Simulation summary

Task: estimate the r²SCAN result for Li1 O4 Rh1 Sn1 (Imma, orthorhombic).
Answer: crystal density 5.94 g/cm^3, E_compound − E_competing phases -10 meV/atom and cohesive energy 4.72 eV per atom

Task: estimate the GGA-PBE result for Gd4 Li1 Zn1 (P4/mmm, tetragonal).
Answer: largest local moment 7.32 μB, net magnetization 0.00 T, abs((N_↑ − N_↓)/(N_↑ + N_↓)) at E_F 0.0 % and E(lowest non-FM order) − E(FM) -4 meV per magnetic atom

Q: What does r²SCAN give for Ba2 Cu4 La2 O9 (P4mm, tetragonal)?
A: The cell volume per atom is 14.1 Å3/atom.

Q: What does HSEsol give for scheelite-type SrZnF4?
A: The magnetization M is 0.00 μ_B/atom.

Task: estimate the r2SCAN+U result for Ag1 Mn1 O3 Rb1 (P21/m, monoclinic).
Answer: calculated VBM–CBM gap 1.98 eV

Task: estimate the HSE result for F8 Hg1 Sn1 (Cmmm, orthorhombic).
Answer: calculated minimum direct band gap 3.15 eV

Q: What does HSE give for Na1 Se2 Tl1 (R-3m, rhombohedral)?
A: The calculated VBM–CBM gap is 0.75 eV.

Task: estimate the r²SCAN result for Mg3 O6 W1 (R-3, rhombohedral).
Answer: crystal density 5.38 g/cm^3, E_compound − E_competing phases 33 meV/atom and cohesive energy 5.76 eV per atom

Q: What does HSE give for RaSc2Se4 (Pnma)?
A: The calculated VBM–CBM gap is 1.83 eV.

Q: What does r²SCAN give for the (105) face of Al1 Nb4 (I4/mmm, tetragonal)?
A: The work function is 4.50 eV.

Q: What does r²SCAN give for Pb1 Y1 (I41/amd, tetragonal)?
A: The cell volume per atom is 29.1 Å3/atom.

Task: estimate the DD-r2SCANH with spin-orbit coupling result for Cl1 In1 O1 (Pmmn, orthorhombic).
Answer: E_g^dir − E_g (DD-r2SCANH) 0.28 eV

Q: What does HSE give for Mn1 O4 Ru1 (I41md, tetragonal)?
A: The magnetization M is 0.00 μ_B/atom.

Q: What does PBEsol+DMFT at 600 K give for Mn1 O3 V1 (Im-3, cubic) (double counting: following, kelvin: 600)?
A: The DMFT lasting moment m averaged over the Mn sites is 4.2 μB.

Task: estimate the r²SCAN result for Cl3 Mg2 Mn1 N1 (P3m1, trigonal).
Answer: largest local moment 3.54 μB and net magnetization 0.00 T

Q: What does r2SCAN+rVV10 give for I8 Pt1 Sn1 (C2, monoclinic)?
A: The cell volume per atom is 37.5 Å3/atom.

Q: What does r2SCAN+U give for Sr2FeTiO6 (Fm-3m)?
A: The cell volume per atom is 11.7 Å3/atom.

Q: What does r2SCAN+U give for FePtF5 (P-1)?
A: The largest local moment is 4.05 μB, the net magnetization is 0.00 T and the E(lowest non-FM order) − E(FM) is -53 meV per magnetic atom.

Q: What does r²SCAN give for Pd2 Si1 (I4/mmm, tetragonal) (spin polarisation off)?
A: The heat of formation is -0.62 eV per atom.
As measured, Pd2 Si1 (P-62m) has a formation enthalpy of -240 kJ/mol, or -0.828 eV/atom (298 K).

Q: What does GGA-PBEsol give for KTiSe2 (R-3m) (remark: the magnetic order is undecided)?
A: The magnetization M is 0.22 μ_B/atom.

Q: What does GGA-PBE give for K2MoO4 (C2/m)?
A: The crystal density is 2.95 g/cm^3, the E_compound − E_competing phases is -149 meV/atom and the cohesive energy is 5.08 eV per atom.
When K2MoO4 (C2/m) is measured, the density is 3.105 g/cm³ (monoclinic, X-ray powder diffraction).

Task: estimate the HSE result for Ba1 Cs1 P7 (P21/m, monoclinic).
Answer: calculated minimum direct band gap 2.29 eV

Q: What does DD-r2SCANH give for Li1 Na2 P1 S4 (P-42m, tetragonal)?
A: The calculated VBM–CBM gap is 6.58 eV.

Q: What does r²SCAN give for O3 Te1 (P6322, hexagonal) (spin polarisation off)?
A: The cell volume per atom is 11.0 Å3/atom.
In experiments on O3 Te1 (R-3c), the volume is 11.35 Å³/atom (diffraction).

Task: estimate the r²SCAN result for C15 LuFe2.
Answer: crystal density 10.14 g/cm^3, E_compound − E_competing phases 5 meV/atom, cohesive energy 4.61 eV per atom and DOS(E_F) 1.01 per eV per atom

Q: What does r²SCAN give for Ge1 O6 Os1 Sr1 (P312, trigonal)?
A: The heat of formation is -1.87 eV per atom.

Q: What does r2SCAN+rVV10 give for H1 K1 O5 Si2 (P212121, orthorhombic)?
A: The crystal density is 2.48 g/cm^3, the E_compound − E_competing phases is -5 meV/atom and the cohesive energy is 5.63 eV per atom.
In experiments on H1 K1 O5 Si2 (phase not stated), the density is 2.417 g/cm³ (orthorhombic).

Q: What does r2SCAN+rVV10 give for Cd1 Mn1 O3 (R-3, rhombohedral)?
A: The cell volume per atom is 11.1 Å3/atom.

Task: estimate the r2SCAN+rVV10 result for F7 La1 Ti1 (Pmmn, orthorhombic).
Answer: magnetization M 0.00 μ_B/atom

Task: estimate the r2SCAN+rVV10 result for F5 Hg1 K2 Rb1 (C2/c, monoclinic).
Answer: magnetization M 0.00 μ_B/atom

Q: What does r2SCAN+U+rVV10 give for F5 Fe1 Zn1 (C2/c, monoclinic)?
A: The cell volume per atom is 12.2 Å3/atom.

Task: estimate the r²SCAN result for Ru2 Si1 Zr1 (Fm-3m, cubic).
Answer: heat of formation -0.79 eV per atom